Q: What does vdW-DF3-opt1 give for the (100) facet of tetragonal PtRuScSn [No. 119] (4.3 Å film)?
A: The work function is 3.89 eV.

Task: estimate the GGA-PBEsol result for a neutral Ir-on-Ti antisite in TiIr5 [Cmmm] (36-atom cell, Ir-rich) (remark: doubtful).
Answer: formation energy 0.27 eV

Task: estimate the DD-RSH-CAM result for Pt substituting for Bi (7-fold site) in BiNbO4 [P-1] (12.5% Pt) (remark: doubtful).
Answer: computed widest gap near the Fermi level 2.803 eV
Measurements on BiNbO4 (P-1) find an optical gap of 3.36 eV (at an unstated temperature, by diffuse reflectance, on a polycrystal).

Task: estimate the r2SCAN+D4 result for a neutral In-on-Au antisite defect (site 2 of 3) in monoclinic Au5In [No. 10] (36-atom cell).
Answer: density of states within about 0.4 eV of the Fermi level 0.278 states/eV per atom

Task: estimate the SevenNet-0 (machine-learned potential) result for monoclinic GeIr4Si3Zr4 [No. 6].
Answer: transverse speed of sound in a polycrystal 1.989 km/s and elastic Debye temperature 262.6 K

Task: estimate the PET-OMAD-S (machine-learned potential) result for orthorhombic In3Zr5 [No. 69] (remark: doubtful: it relaxed to a cell whose proportions differ from the given one's by over 8%).
Answer: formation energy -0.30 eV per atom

Task: estimate the HSEsol result for the (11-20) facet of hexagonal AsN2PV4 [No. 187] (7.5 Å film).
Answer: computed band gap 0.00 eV

Q: What does HSEsol give for the (11-20) facet of hexagonal GaLaNi [No. 194] (6.4 Å film)?
A: The computed band gap is 0.00 eV.